Simulation summary

r2SCAN meta-GGA run on Ni2FeMn in P4/mmm, -3% biaxial strain in the (001) plane finished: calculated energy gap = 0.00 eV
HSE06 hybrid DFT run on SnGeS2 in Pmn21 finished: calculated energy gap = 1.40 eV
PBE+U run on Ti2SnSr3O9 in P4/mmm finished: calculated energy gap = 2.31 eV
TASK run on wurtzite boron monophosphide in P6_3mc finished: calculated energy gap = 1.29 eV [experiment: BP (zinc blende, F-43m): band gap = 2.0 eV]
HSE06@PBE run on Cd6SSe2Te3 in Cm, -2.25% biaxial strain in the (001) plane finished: calculated energy gap = 0.90 eV
DFT (PBE) run on Ga2InP3 in Imm2, +2% biaxial strain in the (001) plane finished: calculated energy gap = 1.12 eV
DFT-LDA run on ordered Ba0.5Sr0.5NbO3 in Fm-3m, +0.5% biaxial strain in the (001) plane finished: calculated energy gap = 0.00 eV
HSE06 hybrid DFT run on ordered Ge0.7Si0.3 in R3m finished: calculated energy gap = 1.08 eV
DFT (PBEsol) run on CrTaO4 (chromium(III) tantalate) in I4_1md finished: calculated energy gap = 0.88 eV [experiment: CrTaO4 (alloy, P42/mnm): band gap = 2.82 eV (UV-vis diffuse reflectance)]
PBEsol+D3 run on ordered Cd0.6Hg0.4S0.6Se0.4 in R3m (remark: doubtful: so small a gap may close between the k-points) finished: calculated energy gap = 0.09 eV
HSE06@PBE run on Bi2Na2O3Se in Imm2 finished: calculated energy gap = 2.29 eV
HSE06 hybrid DFT run on H12CuGeN2O6 in P-1, on the lattice of H12CuSnN2O6 finished: calculated energy gap = 3.97 eV
DFT-LDA run on SnCdMg2O4 in Pm finished: calculated energy gap = 0.50 eV
DFT (PBEsol) run on InSbTe3, atomically thin sheet, +2% uniaxial strain along a shortest lattice vector finished: calculated energy gap = 0.35 eV
DFT (PBE) run on T′-CuEu2O4 finished: calculated energy gap = 0.00 eV [experiment: band gap = 1.7 eV]
SCAN run on ZrTi3O8 in P2, -1.6% uniaxial strain along [001] finished: calculated energy gap = 3.27 eV
PBE0 run on HgZnSeTe in R3m finished: calculated energy gap = 0.77 eV
HSE06 hybrid DFT run on YScInN3 in I4mm finished: calculated energy gap = 1.75 eV
rSCAN run on ordered Ga0.5Al0.5As0.5Sb0.5 in P3m1, at 1 GPa finished: calculated energy gap = 0.71 eV
HSE06@PBE run on B1 barium monosulfide finished: calculated energy gap = 3.10 eV [experiment: band gap = 4.0 eV]
DFT (PBEsol) run on YSc2Al2N5 in R3m, -3% biaxial strain in the (0001) plane finished: calculated energy gap = 0.00 eV
WC run on MoTa5N6 in P-6m2, +2.4% biaxial strain in the (0001) plane, other dimensions held finished: calculated energy gap = 0.00 eV
DFT (PBEsol) run on BiSb3Te6, atomically thin sheet finished: calculated energy gap = 0.71 eV
PBEsol+D3(BJ) run on AlB3N4 in Imm2 finished: calculated energy gap = 2.27 eV
HSE06@PBE run on ZrSi2O6 in C222, -3% uniaxial strain along [010], other dimensions held finished: calculated energy gap = 6.82 eV
HSE06 hybrid DFT run on ordered BaZr0.5Ti0.5O3 in P4mm, started as P4mm finished: calculated energy gap = 3.85 eV [experiment: BaZr0.5Ti0.5O3 (alloy, Pm-3m): band gap = 3.3 eV (diffuse reflectance)]
DFT (PBEsol) run on Y2La4O9 in C2/m, -0.75% biaxial strain in the (100) plane finished: calculated energy gap = 3.71 eV
DFT (PBE) run on ZnGeP2 in I-42d, on the lattice of SnGeP2 finished: calculated energy gap = 0.00 eV [experiment: unstrained ZnGeP2 (I-42d): band gap = 2.0 eV (single crystal, absorption edge and electroreflectance)]
DFT-LDA run on TaSi2 (tantalum disilicide) in Fddd finished: calculated energy gap = 0.00 eV [experiment: TaSi2 (P6422): band gap = 0 eV (a metal, no gap)]
PBE+D3(BJ) run on Al2In2N3P in Pm, on the lattice of Ga2Al2N3P finished: calculated energy gap = 0.00 eV
PBE0 run on Al2ScLaO6 in Imm2 finished: calculated energy gap = 6.25 eV
GFN1-xTB (tight binding) run on Ti4MgO8 in R-3m, +0.5% biaxial strain in the (0001) plane finished: calculated energy gap = 0.00 eV